{"compound": "Pb2CGe", "space_group": "R3m", "method": "PET-OMat-S (machine-learned potential)", "volume [Å³/atom]": 26.1}
{"compound": "fluorite CdF2", "space_group": "Fm-3m", "method": "DFT-r2SCAN", "remark": "without LO-TO splitting", "highest-frequency Γ mode without LO–TO splitting [cm-1]": 319, "experiment": "highest zone-centre phonon 315 cm⁻¹ (300 K, Raman scattering)"}
{"compound": "Hf3S2Se2Te2", "system": "freestanding sheet, in-plane strain: +1%, biaxial", "method": "DFT-r2SCAN", "remark": "doubtful: so small a gap may close between the k-points", "computed band gap [eV]": 0.08}
{"compound": "CuNi2O4", "space_group": "Fd-3m, #227", "system": "(001) biaxial strain, ε = +1.6%", "method": "DFT-PBEsol", "net magnetization [μ_B/atom]": 0.09}